monoclinic SnSi₄O₉ (C2) by vdW-DF3-opt2 → computed band gap 3.34 eV
BaS3 (Cmcm) by HSE → computed band gap 1.92 eV [observed: BaS3 (P-421m): band gap 2.51 eV (nanostructure, diffuse reflectance)]
tetragonal ordered In₀.₄Ga₀.₆P (I4̄m2), lattice fixed to that of In₂Ga₃As₅ by optB88-vdW → computed band gap 0.23 eV [observed: In0.4Ga0.6P (alloy, F-43m): optical gap 1.85 eV (continuous film 3-3.5 nm thick on GaP(111), ion-implanted and annealed, light absorption edge extrapolation)]
AlInGaBAs4 (Pm) by evGW0@r2SCAN → computed band gap 0.97 eV
monoclinic Ag₂B₂S₃Se (C2) by M08-SO → computed band gap 4.95 eV
trigonal ZrPd₂O₆ (P3̄1m) by AK13 → computed band gap 1.50 eV
cubic NiSi₂ (Fm3̄m), (110) plane strained biaxially by -2.25%, remaining dimensions unchanged by WC → computed band gap 0.00 eV
cubic BAs (F4̄3m), P = 6 GPa by DSH → computed band gap 1.88 eV [observed: BAs (zincblende, F-43m) at ambient pressure: band gap 1.82 eV]